First-principles data

Crystal & Space group & Case & Functional & Volume [Å³ per atom] & measured \\
\hline
MnSO4 & Cmcm & -0.75% (100) biaxial strain & DFT (PBE) & 12 & unstrained MnSO4 (Cmcm): volume = 12.09 Å³/atom (diffraction) \\
NbGe2 & I4/mmm & at 3 GPa & PW91 & 16 & - \\
CaZrO3 & P3m1 & -2% biaxial strain in the (0001) plane & DFT-LDA & 12 & unstrained CaZrO3 (Pm-3m): volume = 12.99 Å³/atom (diffraction) \\
SnGe2Se2Te & P3m1 & uniaxial strain ε = +1.5% along [11-20] & CHGNet 0.3.0 (machine-learned potential) & 26 & - \\